First-principles data

HSEsol run on La2FeGaO6 in P4/mmm (remark: doubtful) finished: net spin moment = 0.19 μB/atom
SCAN run on Ti3ScN in Pm-3m, at 1.5 GPa finished: electronic density of states near the Fermi level (within about 0.2 eV) = 1.082 states/eV per atom
optB88-vdW run on trigonal ordered In0.125Ga0.875Se in P3m1, trigonal finished: hole effective mass (harmonic mean over directions) = 0.159 m_e
PBE+U run on RbCdCoF5 in Imma finished: V/N = 17.8 Å³/atom
DFT-PBEsol run on MoCo2Al in Fm-3m finished: computed E_gap = 0.00 eV
DFT (LDA) run on half-Heusler TiNiSn in F-43m, cubic finished: Poisson's ratio νH in the Hill approximation = 0.282, polycrystalline longitudinal sound velocity = 5.928 km/s, speed of sound (shear waves, polycrystal) = 3.265 km/s, θD^el = 425.6 K [measured: Poisson's ratio 0.271 (half-Heusler, polycrystal, RUS), Debye temperature 417 K (calorimetric, low-temperature specific heat)]
MACE-MPA-0 (machine-learned potential) run on rhombohedral MgPbO3 in R3c, rhombohedral finished: shear modulus (VRH average) = 64.32 GPa, polycrystalline Young's modulus (Hill) = 164.2 GPa, C11 = 223.5 GPa, C12 = 93.52 GPa, C13 = 73.91 GPa, C33 = 181.3 GPa
DFT-PBEsol run on TaWMoS6, free-standing 2D crystal finished: work function = 5.77 eV